- stannite CZGeS, substitutional Sn on the S site (Sn_S), dopant: Sn, 25%: HSE calculated largest energy gap near the Fermi level 0.231 eV, calculated HOMO-LUMO energy gap ΔEHL 0.231 eV [measured: undoped Cu2ZnGeS4 (stannite, I-42m): band gap 2.25 eV (300 K, direct)]
- Hf-Fe compound HfFe5 [No. 216], neutral antisite Hf on the Fe sublattice (Hf_Fe) (16-fold site), cell size N_atoms = 24: PBEsol+DMFT largest persistent d-electron local moment in the paramagnet 2.421 Bohr magnetons, maximum short-time (τ = 0) d-shell moment 2.698 Bohr magnetons
- CsPbTlBr6 (cesium lead thallium bromide) [No. 149], (11-20) facet, 3.8 Å slab: HSEsol+SOC electron affinity (EA) 4.2 eV
- ordered Cd0.25Zn0.75O [No. 166], neutral Zn-site vacancy (V_Zn) (site 1 of 2), cell size N_atoms = 32: r²SCAN calculated largest energy gap near the Fermi level 0.907 eV, calculated HOMO-LUMO energy gap ΔEHL 0.000 eV [measured: Cd0.25Zn0.75O (alloy, P63mc): band gap 2.46 eV (film, near-band-edge luminescence)]